Calculated properties

compound, space group, method, remark, result, observed
NbKO3, Pm-3m, DFT (r2SCAN), -, lattice constant a 3.997 angstrom, a = 4.018 Å (cubic perovskite)
NiTa2S5, Cmcm, RPBE, it relaxed far from the starting structure, lattice constant a 3.463 angstrom; lattice constant b 15.795 angstrom; lattice parameter c 15.328 angstrom, "a = 3.415, b = 12.146, c = 15.097 Å (orthorhombic, earlier experimental structure determination, on the paper's own axes)"
PbF2, Fm-3m, LAK, -, lattice constant a 5.983 angstrom, a = 5.94 Å
Pb4Ga4GeS12, P-421c, vdW-DF2, -, lattice constant a 13.213 angstrom; lattice parameter c 6.391 angstrom, "a = 12.673, c = 6.128 Å"
Aurivillius-phase Nb2Bi2SrO9, Cmc21, rVV10, -, lattice constant a 25.167 angstrom; lattice constant b 5.614 angstrom; lattice parameter c 5.629 angstrom, "a = 25, b = 5.506, c = 5.506 Å (diffraction, on the paper's own axes)"
zinc-blende ZnSe, F-43m, r2SCAN+D4, -, lattice constant a 5.645 angstrom, a = 5.67 Å (298 K)
defect chalcopyrite In2HgTe4, -, rVV10, -, lattice constant a 6.371 angstrom; lattice parameter c 12.689 angstrom, "a = 6.17, c = 12.3 Å (defect chalcopyrite, 298 K)"
D022 NbAl3, I4/mmm, RPBE, -, lattice constant a 3.876 angstrom; lattice parameter c 8.683 angstrom, "a = 3.844, c = 8.605 Å (D022)"
monoclinic MoO2, -, rev-vdW-DF2, -, "lattice constant a 5.555 angstrom; lattice constant b 4.882 angstrom; lattice parameter c 5.645 angstrom; ∠(a, c) 120.09 degrees", "a = 4.86, c = 2.79 Å (distorted rutile, rutile-type subcell of distorted structure, on the paper's own axes)"
perovskite NiKF3, -, HSEsol, -, lattice constant a 3.969 angstrom, a = 4.018 Å (cubic perovskite)
Co3LuB2, P6/mmm, vdW-DF-cx, -, lattice constant a 4.893 angstrom; lattice parameter c 3.003 angstrom, "a = 4.959, c = 3.035 Å (diffraction)"
Cs2CO3, P21/c, MS2, -, "lattice constant a 6.161 angstrom; lattice constant b 10.307 angstrom; lattice parameter c 8.178 angstrom; ∠(a, c) 96.15 degrees", -
NaInTe2O6, Pbca, optB86b-vdW, -, lattice constant a 8.152 angstrom; lattice constant b 13.675 angstrom; lattice parameter c 10.776 angstrom, "a = 8.265, b = 13.568, c = 10.673 Å (298 K, diffraction, on the paper's own axes)"
Dy-211 (CuDy2BaO5), -, DFT-LDA, -, lattice constant a 11.951 angstrom; lattice constant b 5.561 angstrom; lattice parameter c 7.003 angstrom, "a = 12.248, b = 5.66, c = 7.173 Å (diffraction, on the paper's own axes)"
NbCsB2O6, Pmn21, hybrid DFT (HSE06), -, lattice constant a 7.561 angstrom; lattice constant b 4.028 angstrom; lattice parameter c 9.782 angstrom, "a = 7.527, b = 3.988, c = 9.717 Å (diffraction, on the paper's own axes)"
alpha-IrNa2O3, -, r2SCANh, -, "lattice constant a 5.448 angstrom; lattice constant b 9.386 angstrom; lattice parameter c 5.540 angstrom; ∠(a, c) 109.42 degrees", "a = 5.427, b = 9.395, c = 5.614 Å (monoclinic honeycomb, single crystal, x-ray diffraction, on the paper's own axes)"
NaCl-type YbSe, -, revPBE+D3, -, lattice constant a 5.730 angstrom, a = 5.932 Å (diffraction)
wurtzite InN, P63mc, B3LYP, -, lattice constant a 3.575 angstrom; lattice parameter c 5.779 angstrom, "a = 3.54, c = 5.705 Å (hexagonal)"
CsIO3, R3m, DFT-LDA, -, lattice constant a 6.361 angstrom; lattice parameter c 7.744 angstrom, a = 6.605 Å
CsSbS2, P21/c, hybrid DFT (HSE06), -, "lattice constant a 8.003 angstrom; lattice constant b 10.019 angstrom; lattice parameter c 7.074 angstrom; ∠(a, c) 101.06 degrees", "a = 7.715, c = 7.059 Å (structure determination, on the paper's own axes)"
Ag5IO6, R-3c, vdW-DF2, -, lattice constant a 6.181 angstrom; lattice parameter c 33.500 angstrom, "a = 5.937, c = 32.147 Å (diffraction)"
chalcopyrite CuGaSe2, I-42d, hybrid DFT (HSE06), -, lattice constant a 5.648 angstrom; lattice parameter c 11.113 angstrom, a = 5.618 Å
chalcopyrite AgAlSe2, I-42d, vdW-DF2, -, lattice constant a 6.231 angstrom; lattice parameter c 11.243 angstrom, a = 5.968 Å
WCa3O6, P21/c, hybrid DFT (HSE06), -, "lattice constant a 5.532 angstrom; lattice constant b 5.807 angstrom; lattice parameter c 9.714 angstrom; ∠(a, c) 124.50 degrees", "a = 5.546, b = 5.809 Å (powder X-ray diffraction, on the paper's own axes)"
rhombohedral CrBr3, -, PBE+U, -, lattice constant a 6.496 angstrom; lattice parameter c 21.336 angstrom, a = 6.302 Å (rhombohedral BiI3-type)
Mn2BaP2, I4/mmm, vdW-DF3-opt2, -, lattice constant a 3.769 angstrom; lattice parameter c 12.727 angstrom, "a = 4.038, c = 13.065 Å (ThCr2Si2-type tetragonal, 300 K, powder XRD)"
BaAg2SnS4, I222, optB86b-vdW, -, lattice constant a 6.847 angstrom; lattice constant b 7.178 angstrom; lattice parameter c 8.073 angstrom, "a = 6.854, b = 7.127, c = 8.117 Å (diffraction, on the paper's own axes)"
Ga2CaO4, Pna21, revPBE+D3, -, lattice constant a 10.399 angstrom; lattice constant b 7.739 angstrom; lattice parameter c 9.179 angstrom, "a = 10.189, b = 7.725, c = 9.032 Å (diffraction, on the paper's own axes)"
CdI2-type CoBr2, -, hybrid DFT (HSE06), -, lattice constant a 3.772 angstrom; lattice parameter c 6.950 angstrom, a = 3.728 Å (CdI2 type)
orthorhombic GeS, Pnma, vdW-DF-cx, -, lattice constant a 10.380 angstrom; lattice constant b 3.669 angstrom; lattice parameter c 4.195 angstrom, "a = 10.494, b = 3.642, c = 4.305 Å (orthorhombic layered, single crystal, 300 K, single-crystal XRD, on the paper's own axes)"
ceria (CeO2), Fm-3m, B3LYP, -, lattice constant a 5.462 angstrom, "a = 5.409 Å (powder, minor phase in V-Ti-Cr-Fe alloy, XRD Rietveld refinement)"
rock salt NaCl, -, revPBE, -, lattice constant a 5.825 angstrom, "a = 5.63 Å (NaCl type, 298 K)"